Calculated properties

1. LaAg2 in P6/mmm: DFT (r2SCAN) formation energy -0.29 eV per atom
2. As2CaGa2 in P6_3/mmc, no. 194: DFT (r2SCAN) formation energy -0.78 eV per atom
3. Au5Sc in P-62m, no. 189: DFT (r2SCAN) formation energy -0.41 eV per atom
4. Cd2Pr in P6/mmm, no. 191: DFT (r2SCAN) formation energy -0.40 eV per atom; vs experimental value: formation enthalpy = -138 kJ/mol (powder, 298 K, solution calorimetry in liquid Sn)
5. HfRh2IrB in P4/mmm: DFT (r2SCAN) formation energy -0.78 eV per atom
6. YAgAu2 in Fm-3m: DFT (r2SCAN) formation energy -0.64 eV per atom
7. Hf2Pd3Pt3 in Pmmm, no. 47: DFT (r2SCAN) formation energy -1.03 eV per atom
8. AlGa2V6 in P-1, no. 2: DFT (r2SCAN) formation energy -0.21 eV per atom
9. Co2(SO4)3 in Pbcn: r2SCAN+U formation energy -1.38 eV per atom
10. AlFeHfPt in F-43m, no. 216: DFT (r2SCAN) formation energy -0.72 eV per atom
11. Ga3In2Mg4 in C2/m, no. 12: DFT (r2SCAN) formation energy -0.07 eV per atom
12. Ti12AuIn3 in P4/mmm: DFT (r2SCAN) formation energy -0.21 eV per atom